| formula | space group | system | functional | remark | volume [Å³ per atom] | experimental value |
|---|---|---|---|---|---|---|
| trigonal BaScP2O8 | P-3m1 | - | vdW-DF-cx | - | 14.8 | - |
| K4CdAs2 | R-3m | - | r²SCAN | - | 38.4 | volume = 38.42 Å³/atom (diffraction) |
| Ruddlesden–Popper K2NiF4 | - | - | GGA-PBEsol | not the ground state | 14.8 | volume = 14.99 Å³/atom (diffraction) |
| trigonal IrCoPbO6 | P-31m | - | r²SCAN | doubtful: the cell may not be fully relaxed | 11.5 | - |
| monoclinic WNb10 | C2/m | - | PET-OMat-S (machine-learned potential) | - | 18.1 | - |
| Al6NPAs4 | Pm | - | GGA-PBEsol | - | 19.9 | - |
| tetragonal AlGaTe2 | P4/nmm | -1.5% biaxial strain parallel to (001) | PET-OMat-S (machine-learned potential) | - | 25.2 | - |
| orthorhombic SnSi2O6 | C222 | - | rigid-ion Morse (force field) | - | 16.8 | - |